Computed values

Q: What does HSE06 give for KBe2AsSe (I4mm)?
A: The calculated VBM–CBM gap is 2.63 eV.

Task: estimate the r2SCAN result for rhombohedral LiLuTi$_{2}$O$_{6}$ (#146).
Answer: atomic volume 10.8 Å³/atom

Task: estimate the r2SCAN+rVV10 result for monoclinic Y$_{2}$Te$_{3}$ (diyttrium tritelluride) (#12).
Answer: atomic volume 34.5 Å³/atom

Measurements on Sr3Co2O5Cl2 (I4/mmm) find a volume of 15.06 Å³/atom (diffraction).
Task: estimate the r2SCAN+U+rVV10 result for Sr3Co2O5Cl2 (I4/mmm).
Answer: atomic volume 14.9 Å³/atom

Q: What does HSE06 give for orthorhombic CuIrS$_{2}$ (#62)?
A: The calculated direct band gap is 1.83 eV and the calculated E$_{gap}$ with SO coupling is 1.47 eV.

Q: What does r2SCAN+rVV10 give for tetragonal SnBr$_{2}$ (tin dibromide) (#141)?
A: The relative Sn(s) contribution to the VB-edge states is 35 %.

Q: What does r2SCAN+rVV10 give for orthorhombic U$_{2}$OSe$_{2}$ (#19)?
A: The ΔH$_{f}$ is -2.21 eV/atom.

Q: What does PBE give for tetragonal TmAu$_{4}$ (#87)?
A: The atomic volume is 19.1 Å³/atom.

Task: estimate the r2SCAN result for LiGe2N3 (Cc).
Answer: atomic volume 10.9 Å³/atom

Task: estimate the r2SCAN result for hexagonal Sc$_{2}$TiBe$_{3}$Si$_{3}$ (#189).
Answer: net magnetic moment μ 0.00 μ_B/atom

Q: What does r2SCAN give for rhombohedral CaHfNi$_{2}$Sb$_{2}$ (#160)?
A: The density ρ is 7.96 g/cc, the signed distance to the hull of all other phases (positive above) is -2 meV atom⁻¹ and the atomization energy per atom is 4.57 eV/atom.

Task: estimate the r2SCAN result for BaPaTaO6 (P-6c2).
Answer: density ρ 6.91 g/cc, signed distance to the hull of all other phases (positive above) 59 meV atom⁻¹ and atomization energy per atom 7.19 eV/atom